Compound; Symmetry; System; Method; Remark; Result; measured
In2TeSe; P3m1; sheet, 1 layer; LDA; -; calculated minimum vertical band gap 1.019 eV; -
ordered Hf1.5Ti0.5N(010) surface; Amm2, No. 38; t_film = 7.5 Å; revPBE; -; work function φ 2.94 eV; -
GaAl6(100) surface; C2/m, No. 12; t_film = 4.7 Å; PBEsol; -; work function φ 4.18 eV; -
FeCo4ZnO8; R3m, No. 160; -; PBE+U; -; "density of states within about 0.4 eV of the Fermi energy 0.382 states/eV per atom; spin polarization P close to the Fermi level 25.19 %; maximum site-projected spin moment 4.081 Bohr magnetons"; -
ordered Al0.5In0.5As0.25Sb0.75; Amm2, No. 38; -; LDA; -; enthalpy of formation -0.17 eV atom⁻¹; -
Hg2AsI; R3m, No. 160; neutral Hg on the I site, 28-site supercell, all Δμ = 0 relative to the elemental phases; r²SCAN; -; formation enthalpy 2.17 eV; -
Li6SiWS8; P-42m, No. 111; neutral S vacancy defect (4-fold site), 32-site supercell, all Δμ = 0 relative to the elemental phases; r²SCAN+D3(BJ); -; formation enthalpy 2.31 eV; -
ordered Si0.5Ge0.5(100) surface; Imm2, No. 44; d_slab = 7.9 Å, hydrogen termination; PBE; doubtful: it includes the strain energy of another functional's geometry; excess energy per unit surface area vs. the bulk and free H2 molecules 0.129 J m-2; -
CoNiAl2(110) surface; P4/mmm, No. 123; t_film = 8.0 Å; PBE; -; density of states within about 0.2 eV of the Fermi energy 0.624 states/eV per atom; -
Ge3Si3N8; Pm; S substituting for N (site 3 of 8), 1 in 16; MACE-MPA-0 (machine-learned potential); -; substitution energy E_sub 2.29 eV; -
YLuB4C4; P4/m, No. 83; neutral C vacancy defect, 40-site supercell, all Δμ = 0 relative to the elemental phases; r²SCAN; -; formation enthalpy 3.57 eV; -
W3MoSi8; C2/m; Sn substituting for Si (site 1 of 3), 1 in 24; r²SCAN; -; density of states within about 0.4 eV of the Fermi energy 0.105 states/eV per atom; -
TiSnSe4; C2/m, No. 12; free-standing 2D crystal, 1 monolayer; LDA; -; work function φ 5.91 eV; -
InSbTe3; R3m, No. 160; free-standing 2D crystal, 1 monolayer; PBE+D4; doubtful; electron affinity (EA) 4.50 eV; -
LaIr3B2; P6/mmm, No. 191; neutral La vacancy defect, 36-site supercell, all Δμ = 0 relative to the elemental phases; r²SCAN+rVV10; -; formation enthalpy 3.36 eV; -
C15b MgCu4Sn; -; neutral Mg vacancy defect, simulation box of 24 atoms; WC; -; density of states within about 0.4 eV of the Fermi energy 0.327 states/eV per atom; -
orthorhombic germanium monosulfide; Pnma, No. 62; free-standing 2D crystal, 1 monolayer; rev-vdW-DF2; -; electron affinity (EA) 3.54 eV; GeS (Pnma): electron affinity 4.11 eV (photoemission ionisation energy minus band gap)
Ni2CuSn(100) surface; Ama2, No. 40; t_film = 8.6 Å; RPBE; doubtful: it includes the strain energy of another functional's geometry; surface energy 1.14 J m-2; -
LiGe2N3; Cmc2_1, No. 36; -; PET-MAD-S 1.6 (machine-learned potential); -; volume 11.0 A^3/atom; -
Ga4AlN3P2; Cm, No. 8; substitutional Si on the N site (next to 3 Al and 1 Ga), 1 of 9 replaced; PBE; doubtful: it includes the strain energy of another functional's geometry; substitution energy E_sub 2.67 eV; -
NiAg(10-10) surface; R-3m, No. 166; t_film = 4.7 Å; LDA; doubtful: it includes the strain energy of another functional's geometry; surface energy 1.84 J m-2; -
ordered Ta0.5Nb0.5Sb; Imm2, No. 44; -; PBE; -; volume 21.4 A^3/atom; -
Ta3W4Mo; Pmm2, No. 25; -; PET-OMat-S (machine-learned potential); -; K0 240 GPa; -
rutile (titanium dioxide); -; (100) facet, t_film = 6.9 Å; PBEsol; -; electron affinity (EA) 5.69 eV; TiO2 (rutile, P42/mnm): electron affinity 4 eV
tetragonal tungsten disilicide; I4/mmm, No. 139; substitutional Al on the Si site, 1 of 18 replaced; LDA; doubtful; density of states within about 0.4 eV of the Fermi energy 0.163 states/eV per atom; -
zinc-blende gallium bismuthide(110) surface; -; t_film = 4.6 Å; PBE+D3(BJ); -; electron affinity (EA) 3.80 eV; -
Mo2Pt3Pd(110) surface; Pmm2, No. 25; t_film = 9.0 Å; PBEsol; -; surface energy 2.27 J m-2; -
3R-LaCuO2; -; -; SevenNet-l3i5 (machine-learned potential); -; volume 18.3 A^3/atom; volume 18.10 Å³/atom (diffraction)
ordered Mg0.5Zn0.5O; P-4m2, No. 115; -; MACE-MPA-0 (machine-learned potential); -; "isotropic shear modulus μ (Hill approximation) 43.75 GPa; aggregate Young's modulus Y (VRH) 117.0 GPa; elastic stiffness coefficient c11 206.8 GPa; elastic stiffness coefficient c12 60.45 GPa; elastic stiffness coefficient c13 105.4 GPa; elastic stiffness coefficient c33 131.4 GPa"; -
tetrapalladium sulfide; P-42_1c, No. 114; -; CHGNet 0.3.0 (machine-learned potential); -; volume 15.4 A^3/atom; -
La3ThZn2; Fmm2; -; PBEsol; -; "density of states within about 0.4 eV of the Fermi energy 1.152 states/eV per atom; isotropic shear modulus μ (Hill approximation) 19.99 GPa; aggregate Young's modulus Y (VRH) 53.05 GPa; highest Γ-point phonon frequency of the simulation cell 199.8 1/cm; enthalpy of mixing ΔH_mix from the I4/mcm end members Th2Zn and La2Zn 24.82 meV per atom; ν (Hill average) 0.327"; -
CdHg2S3; P3m1; In substituting for Cd, 1 in 4; WC; -; calculated electronic gap between occupied and empty levels 0.000 eV; -